First-principles data

Q: What does HSE06 hybrid DFT give for Ag2NiSi (I4/mmm, #139) (remark: without LO-TO splitting)?
A: The highest zone-center phonon is 221 cm⁻¹.

Q: What does r2SCAN meta-GGA give for InSc2Zn (Fm-3m, #225) (remark: without LO-TO splitting)?
A: The highest zone-center phonon is 215 cm⁻¹.

Q: What does rVV10 give for Pb2ZnO2I2 (C2/m) (remark: without LO-TO splitting)?
A: The highest zone-center phonon is 538 cm⁻¹.

Q: What does r2SCAN meta-GGA give for Bi2SiO5 (Cmc21) (remark: without LO-TO splitting)?
A: The highest zone-center phonon is 1032 cm⁻¹.

Q: What does DFT (PBEsol) give for C3GeSi4 (I-42m, #121) (remark: without LO-TO splitting)?
A: The highest zone-center phonon is 736 cm⁻¹.

Task: estimate the BEEF-vdW result for LiTe2V (P63/mmc, #194) (remark: doubtful: the result may have an error that comes from the set-up or the analysis; without LO-TO splitting).
Answer: highest zone-center phonon 288 cm⁻¹

Task: estimate the DFT (PBEsol) result for Hg5MgSe4Te2 (P3m1, #156) (in the MgCd5Se4Te2 lattice) (remark: without LO-TO splitting).
Answer: highest zone-center phonon 260 cm⁻¹

Q: What does CHGNet 0.3.0 (machine-learned potential) give for Ti3Co (Immm) (+4.5% shear strain between [100] and [001]) (remark: without LO-TO splitting)?
A: The highest zone-center phonon is 211 cm⁻¹.

Q: What does r2SCAN meta-GGA give for cobalt monosilicide (Pnma, #62) (remark: without LO-TO splitting)?
A: The highest zone-center phonon is 469 cm⁻¹.
Experiment gives CoSi (P213) a highest zone-centre phonon of 420 cm⁻¹ (single crystal, infrared reflectivity).

Task: estimate the HISS result for Cl6CsNa2Sc (R3, #146) (remark: without LO-TO splitting).
Answer: highest zone-center phonon 306 cm⁻¹

Q: What does PET-OMAD-S (machine-learned potential) give for Ge3S2Se (Cmcm, #63) (remark: without LO-TO splitting)?
A: The highest zone-center phonon is 223 cm⁻¹.

Q: What does GFN1-xTB (tight binding) give for wurtzite InP (P63mc) (+1.5% uniaxial strain along [1-100]) (remark: without LO-TO splitting)?
A: The highest zone-center phonon is 334 cm⁻¹.
Experiment gives unstrained InP (zinc blende (B3), F-43m) a highest zone-centre phonon of 306.9 cm⁻¹ (confocal micro-Raman).

Q: What does DFT (PBEsol) give for Ca4AsP11 (P1) (remark: without LO-TO splitting)?
A: The highest zone-center phonon is 454 cm⁻¹.

Task: estimate the DFT (PBEsol) result for Al2GaPSb2 (P3m1, #156) ((0001) in-plane biaxial strain of +2.4%) (remark: without LO-TO splitting).
Answer: highest zone-center phonon 412 cm⁻¹

Task: estimate the PBE0+SOC result for InGa2AlSb2As2 (Cm) (-3% uniaxial strain along [001]) (remark: without LO-TO splitting).
Answer: highest zone-center phonon 354 cm⁻¹

Task: estimate the DFT (PBEsol) result for beta-tungsten diphosphide ((001) in-plane biaxial strain of +2%) (remark: without LO-TO splitting).
Answer: highest zone-center phonon 524 cm⁻¹
When unstrained WP2 (Cmc21) is measured, the highest zone-centre phonon is 550 cm⁻¹ (single crystal, Raman scattering).